Computed values

CoPtGeSi (Pmc21), +3.6% shear strain between [001] and [100] by HSE -> density of states within about 0.2 eV of the Fermi energy 0.114 states/eV per atom, strain energy per atom 6.389 meV atom⁻¹, shear stress τ 4.122 GPa
SnTi3 (Pm-3m) by OFR2 (remark: doubtful) -> avg. Fermi velocity v_F 1.849 10⁵ m/s
MgSbF5 (P-1), on the lattice of MgAuF5 by GGA-PBEsol -> Sb-site bond length averaged over the 4 nearest neighbours 2.119 Å
C6Cl2N2S4 (P2_1/c), pressure: 6 GPa by GAM -> effective mass of electrons 0.93 m_0
Mn2LaGeSi (I4mm), ferromagnetic (001) planes stacked antiferromagnetically by GGA-PBEsol -> density of states within about 0.4 eV of the Fermi energy 0.671 states/eV per atom, maximum local spin moment 1.971 Bohr magnetons, total energy relative to the ferromagnetically initialized calculation -6.55 meV per Mn atom
MgVGaO4 (Imma) by r2SCAN+rVV10 (remark: doubtful: it includes the strain energy of another functional's geometry) -> ΔH_f -2.66 eV atom⁻¹
S (P41212), at 4 GPa by optB88-vdW -> atomic volume 20.1 A^3/atom [experimental value: S (Fddd) at ambient pressure: volume = 25.76 Å³/atom (298 K, diffraction)]
HfSnBr6 (C2/m) by vdW-DF -> atomic volume 36.4 A^3/atom